{"formula": "löllingite-type RuAs2", "case": "under 4 GPa", "xc": "HSEsol", "computed lowest direct band-gap energy E_dir [eV]": 1.429}
{"formula": "rhombohedral ZnY2P2Br2", "sg": "R3m", "case": "at the lattice parameters of Y2CdP2Br2", "xc": "GGA-PBE", "computed lowest direct band-gap energy E_dir [eV]": 0.315}
{"formula": "orthorhombic TiZr2HfO8", "sg": "C222", "case": "under uniaxial strain of -0.8% in the [001] direction", "xc": "GGA-PBE", "computed lowest direct band-gap energy E_dir [eV]": 3.052}
{"formula": "rhombohedral In2SeS", "sg": "R3m", "xc": "r²SCAN+D3(BJ)", "computed lowest direct band-gap energy E_dir [eV]": 0.871}
{"formula": "monoclinic GaScY2N4", "sg": "Cm", "xc": "r²SCAN", "computed lowest direct band-gap energy E_dir [eV]": 1.731}
{"formula": "trigonal ZnMgO2", "sg": "P3m1", "case": "under uniaxial strain of -1.5% in the [1-100] direction", "xc": "GW (G₀W₀@LDA)", "computed lowest direct band-gap energy E_dir [eV]": 3.626, "lab value": "ZnMgO2 (alloy, P63mc): band gap = 4.5 eV (film)"}
{"formula": "trigonal CdPbI4", "sg": "P3m1", "case": "under biaxial strain of +3.6% in the (0001) plane", "xc": "HSEsol", "remark": "doubtful: the step to a band edge, which was taken from another method's bands, may not hold here", "computed lowest direct band-gap energy E_dir [eV]": 2.814}
{"formula": "tetragonal Pb2KCsBr6", "sg": "P4/mmm", "xc": "GGA-PBEsol", "computed lowest direct band-gap energy E_dir [eV]": 1.448}
{"formula": "monoclinic ZrHf3S5Se3", "sg": "Pm", "case": "under uniaxial strain of +1.5% in the [100] direction", "xc": "HSE", "computed lowest direct band-gap energy E_dir [eV]": 1.212}
{"formula": "monoclinic SnGeSi6", "sg": "Pm", "case": "under uniaxial strain of +0.75% in the [010] direction", "xc": "HSE", "remark": "doubtful: the step to a band edge, which was taken from another method's bands, may not hold here", "computed lowest direct band-gap energy E_dir [eV]": 0.959}
{"formula": "ceria (CeO2)", "case": "sheared by +1.5% between the [110] and [001] axes", "xc": "PBE0", "computed lowest direct band-gap energy E_dir [eV]": 4.351, "lab value": "unstrained CeO2 (fluorite, Fm-3m): smallest direct gap = 3.37 eV (powder, diffuse reflectance)"}
{"formula": "trigonal AlGaSb2", "sg": "P3m1", "case": "under biaxial strain of -1.5% in the (11-20) plane", "xc": "PBE0", "computed lowest direct band-gap energy E_dir [eV]": 1.207}
{"formula": "orthorhombic ZrSi2O6", "sg": "C222", "case": "under 2 GPa", "xc": "PW91", "computed lowest direct band-gap energy E_dir [eV]": 5.461}
{"formula": "cubic K2SiF6", "sg": "Fm-3m", "xc": "GGA-PBEsol", "computed lowest direct band-gap energy E_dir [eV]": 7.460, "lab value": "optical gap = 9.6 eV (powder, 7.3 K, exciton peak in synchrotron VUV luminescence excitation spectrum)"}
{"formula": "orthorhombic AgYSTe", "sg": "Pmm2", "xc": "GLLB-SC", "computed lowest direct band-gap energy E_dir [eV]": 1.413}
{"formula": "cubic CaF2", "case": "under biaxial strain of -0.5% in the (001) plane", "xc": "HSE06@PBE", "computed lowest direct band-gap energy E_dir [eV]": 9.509, "lab value": "unstrained CaF2 (fluorite, Fm-3m): smallest direct gap = 11.7 eV (single crystal, Γ15-Γ1 interband transition, above exciton peak, reflection spectra)"}
{"formula": "KSrVO4", "sg": "Pnma", "case": "+3% biaxial strain in the (100) plane", "xc": "rSCAN", "computed lowest direct band-gap energy E_dir [eV]": 4.094}
{"formula": "orthorhombic W2Pb6O10Br3Cl", "sg": "Amm2", "case": "under uniaxial strain of +2% in the [001] direction", "xc": "GGA-PBE", "computed lowest direct band-gap energy E_dir [eV]": 2.595}
{"formula": "tetragonal TiHfO4", "sg": "I-4m2", "case": "under biaxial strain of +1.5% in the (110) plane", "xc": "DFT-LDA", "computed lowest direct band-gap energy E_dir [eV]": 2.477}
{"formula": "monoclinic Ga2SrAs2", "sg": "P21/c", "xc": "HSE06@PBE", "computed lowest direct band-gap energy E_dir [eV]": 1.812}
{"formula": "trigonal GaInCu2O4", "sg": "P-3m1", "case": "+2% strain along the [0001] axis, no transverse cell relaxation", "xc": "GGA-PBEsol", "computed lowest direct band-gap energy E_dir [eV]": 0.819}
{"formula": "PbS", "sg": "Cmcm", "xc": "HSE06@PBE", "computed lowest direct band-gap energy E_dir [eV]": 1.735, "lab value": "PbS (rocksalt, Fm-3m): smallest direct gap = 0.41 eV (300 K)"}
{"formula": "orthorhombic Hf3ZrO8", "sg": "Pmmm", "xc": "HSE06@PBE", "computed lowest direct band-gap energy E_dir [eV]": 5.648}
{"formula": "BiSbTe2Se", "case": "ultrathin sheet", "xc": "r²SCAN", "computed lowest direct band-gap energy E_dir [eV]": 1.150}
{"formula": "rh-In2O3", "case": "under biaxial strain of +2% in the (0001) plane", "xc": "r²SCAN", "computed lowest direct band-gap energy E_dir [eV]": 1.454, "lab value": "In2O3 (Ia-3): optical gap = 3.75 eV (direct, undoped)"}
{"formula": "YAl3Ga2N6", "sg": "P3m1", "case": "-3.6% biaxial strain in the (0001) plane", "xc": "HSE", "remark": "doubtful: the step to a band edge, which was taken from another method's bands, may not hold here", "computed lowest direct band-gap energy E_dir [eV]": 1.453}
{"formula": "Ga2HfZrP4F2", "sg": "Imm2", "case": "at 4 GPa", "xc": "PBE0", "computed lowest direct band-gap energy E_dir [eV]": 1.006}
{"formula": "rhombohedral ZnScInO4", "sg": "R3m", "xc": "HSE", "computed lowest direct band-gap energy E_dir [eV]": 3.630}
{"formula": "Ga3AlO6", "sg": "R3", "case": "on the lattice of In3AlO6", "xc": "HSE06@PBE", "computed lowest direct band-gap energy E_dir [eV]": 3.021, "lab value": "Al0.5Ga1.5O3 (alloy, monoclinic beta, C2/m): band gap = 5.15 eV (film, XPS energy loss onset)"}
{"formula": "hexagonal SiSn", "sg": "P63mc", "xc": "HSE06@PBE", "computed lowest direct band-gap energy E_dir [eV]": 0.947}
{"formula": "rhombohedral CdPbSe2", "sg": "R-3m", "xc": "r²SCAN", "computed lowest direct band-gap energy E_dir [eV]": 1.130}
{"formula": "orthorhombic Al2GaN3", "sg": "Immm", "case": "+1.6% strain along the [100] axis, no transverse cell relaxation", "xc": "r²SCAN", "computed lowest direct band-gap energy E_dir [eV]": 3.454, "lab value": "Al2GaN3 (alloy, P63mc): band gap = 4.87 eV (film, optical transmittance and reflectance)"}